[DFT (LDA)] Nb2Se3Te, sheet, +2% biaxial strain in its plane: density of states within about 0.2 eV of the Fermi energy = 0.850 states/eV per atom
[DFT-PBE] CaCu₂Sb₂Sr [P-3m1, No. 164], -2% [0001] uniaxial strain (remark: doubtful): density of states within about 0.2 eV of the Fermi energy = 0.053 states/eV per atom
[DFT-r2SCAN] CHf₄N₃ [I4/mmm, No. 139], at a pressure of 16 GPa: density of states within about 0.2 eV of the Fermi energy = 0.234 states/eV per atom
[DFT-r2SCAN] rock-salt scandium monoantimonide [Fm-3m, No. 225]: density of states within about 0.2 eV of the Fermi energy = 0.144 states/eV per atom
[DFT-PBEsol] BiIn₂P [R3m, No. 160]: density of states within about 0.2 eV of the Fermi energy = 0.156 states/eV per atom, avg. Fermi velocity v_F = 3.882 10⁵ m/s
[DFT-PBEsol] Mn2ZnTe3 [P-3m1], -1.5% uniaxial strain along [0001], other dimensions held: density of states within about 0.2 eV of the Fermi energy = 0.511 states/eV per atom, degree of spin polarisation around E_F = -4.87 %, largest on-site spin moment = 3.630 μB
[RPBE+SOC] nickeline (nickel monoarsenide): density of states within about 0.2 eV of the Fermi energy = 0.590 states/eV per atom
[DFT-PBE] MoO₅W [Amm2, No. 38], (100) plane strained biaxially by -1%: density of states within about 0.2 eV of the Fermi energy = 0.334 states/eV per atom, E_strain = 5.212 meV/atom, mean in-plane normal stress in the tension-positive convention = -5.936 GPa
[DFT-PBE] AlN₅Y₄ [C2/m, No. 12], at the lattice parameters of Sc₄AlN₅ (remark: doubtful): density of states within about 0.2 eV of the Fermi energy = 0.027 states/eV per atom
[DFT-PBE] Ag₆Mo [Fm-3m, No. 225]: density of states within about 0.2 eV of the Fermi energy = 0.471 states/eV per atom, degree of spin polarisation around E_F = -4.05 %, largest on-site spin moment = 2.996 μB
[DFT-PBE] C₄MoTaZr₂ [C2/m, No. 12], (100) plane strained biaxially by +3%, remaining dimensions unchanged: density of states within about 0.2 eV of the Fermi energy = 0.399 states/eV per atom, E_strain = 39.95 meV/atom, mean in-plane normal stress in the tension-positive convention = 17.01 GPa
[DFT (LDA)] CN₃Nb₄ [P-3m1, No. 164]: density of states within about 0.2 eV of the Fermi energy = 0.301 states/eV per atom
[DFT-PBE] Co₂Fe₃Ni [Cmmm, No. 65]: density of states within about 0.2 eV of the Fermi energy = 0.981 states/eV per atom, degree of spin polarisation around E_F = -71.95 %, largest on-site spin moment = 2.803 μB
[DFT (LDA)] TaW [Cmmm, No. 65]: density of states within about 0.2 eV of the Fermi energy = 0.688 states/eV per atom, avg. Fermi velocity v_F = 6.815 10⁵ m/s
[LDA (VWN)] Se₄SnV [P-3m1, No. 164] (remark: doubtful: the average over energy may be far from the value at the Fermi level itself, and can even change the other way): density of states within about 0.2 eV of the Fermi energy = 0.448 states/eV per atom
[LAK] beta′-AgZn [Pm-3m], -0.75% biaxial strain in the (001) plane: density of states within about 0.2 eV of the Fermi energy = 0.247 states/eV per atom, avg. Fermi velocity v_F = 14.91 10⁵ m/s, E_strain = 1.149 meV/atom, mean in-plane normal stress in the tension-positive convention = -1.292 GPa
[DFT (LDA)] C₂PbTl₂ [P-3m1, No. 164]: density of states within about 0.2 eV of the Fermi energy = 0.696 states/eV per atom
[DFT-r2SCAN] CNNb₂ [P3m1, No. 156]: density of states within about 0.2 eV of the Fermi energy = 0.641 states/eV per atom
[DFT-PBE] IrNiRu₂ [P3m1, No. 156]: density of states within about 0.2 eV of the Fermi energy = 1.046 states/eV per atom, avg. Fermi velocity v_F = 3.860 10⁵ m/s, Drude plasma energy ħω_p averaged over directions = 6.563 eV, bare in-plane plasma frequency ω_p,ab = 6.816 eV, free-carrier plasma energy in the c direction = 6.025 eV, bulk resistivity × MFP, directional mean = 6.095 10⁻¹⁶ Ω m²
[DFT-r2SCAN] niobium(IV) selenide, 2D sheet: density of states within about 0.2 eV of the Fermi energy = 0.664 states/eV per atom
[DFT-r2SCAN] FeRe₅Sn₂ [Amm2, No. 38], at a pressure of 15 GPa: density of states within about 0.2 eV of the Fermi energy = 0.766 states/eV per atom, degree of spin polarisation around E_F = -8.99 %, largest on-site spin moment = 2.432 μB
[DFT (LDA)] C₂Co₃Cu₃Mg₂ [P-4m2, No. 115], at a pressure of 7.5 GPa: density of states within about 0.2 eV of the Fermi energy = 0.571 states/eV per atom
[DFT-PBEsol] hcp cobalt metal [P6₃/mmc, No. 194], (0001) plane strained biaxially by -1.6%: density of states within about 0.2 eV of the Fermi energy = 0.838 states/eV per atom, degree of spin polarisation around E_F = -64.02 %, largest on-site spin moment = 1.646 μB, mean in-plane normal stress in the tension-positive convention = -9.610 GPa [experimental value: unstrained Co (P63/mmc): ordered moment = 1.71 μB (powder, for Co)]
[PW91] GeNa₆O [P-6m2, No. 187]: density of states within about 0.2 eV of the Fermi energy = 0.333 states/eV per atom
[WC] CoCuLa₂Sb₄ [P-4m2, No. 115]: density of states within about 0.2 eV of the Fermi energy = 0.668 states/eV per atom, degree of spin polarisation around E_F = -35.16 %, largest on-site spin moment = 0.871 μB
[optB86b-vdW] Mo₂Pt [R32, No. 155]: density of states within about 0.2 eV of the Fermi energy = 0.842 states/eV per atom
[SCAN] CHfN₂V₂ [I4/mmm, No. 139], at the lattice parameters of Zr₂HfCN₂: density of states within about 0.2 eV of the Fermi energy = 0.338 states/eV per atom, degree of spin polarisation around E_F = 64.45 %, largest on-site spin moment = 1.806 μB
[DFT-PBE] HfSe₄Sn [Cmmm, No. 65]: density of states within about 0.2 eV of the Fermi energy = 0.207 states/eV per atom
[LAK] HfNbCSi [R3m]: density of states within about 0.2 eV of the Fermi energy = 0.604 states/eV per atom, avg. Fermi velocity v_F = 4.032 10⁵ m/s
[DFT-r2SCAN] C₂MoTi [R-3m, No. 166]: density of states within about 0.2 eV of the Fermi energy = 0.319 states/eV per atom, avg. Fermi velocity v_F = 5.378 10⁵ m/s
[DFT (LDA)] δ-tantalum(III) nitride [Fm-3m, No. 225]: density of states within about 0.2 eV of the Fermi energy = 0.401 states/eV per atom
[DFT-PBEsol] CeP₂Rh₂ [P4/nmm, No. 129] (remark: doubtful): density of states within about 0.2 eV of the Fermi energy = 0.876 states/eV per atom